Calculated properties

Compound & Space group & System & experiment & Theory & Remark & Result \\
\hline
CoFe & P-6m2 & +2% uniaxial strain along [0001] & unstrained CoFe (Pm-3m): volume 11.66 Å³/atom (diffraction) & DFT-PBEsol & doubtful & mean atomic volume 9.9 Å3/atom \\
cubic Fe3Sb4O6F6 & I-43m & - & - & DFT (r2SCAN) & - & net magnetization 0.64 μ_B/atom \\
tetragonal ScLaMgO4 & I4mm & - & - & DFT-PBE & - & hole conductivity effective mass (directional harmonic mean) 2.356 m_e \\
orthorhombic Sn4ZnCdO10 & Amm2 & - & - & HSE06@PBE & - & computed Eg^dir 2.575 eV \\
Ba4VRuO8 & P4/mmm & - & - & PBE+U & - & net magnetization 0.00 μ_B/atom \\
hexagonal AlHf6SiC4 & P-6m2 & - & - & DFT-PBE & - & ρ_calc 10.81 g/cm3; average nearest-neighbor distance 2.375 Å; unit-cell parameter a 3.297 Å; c 19.16 Å; mean first-shell distance at the Hf site 2.298 Å \\
tetragonal SnTiSrPbO6 & P4/mmm & - & - & DFT-PBEsol & - & enthalpy of formation -2.34 eV atom⁻¹ \\
SnO2 & - & isolated sheet, +1% uniaxial strain in its plane, at right angles to a shortest lattice vector & - & vdW-DF2 & doubtful & hole conductivity effective mass (directional harmonic mean) 4.195 m_e \\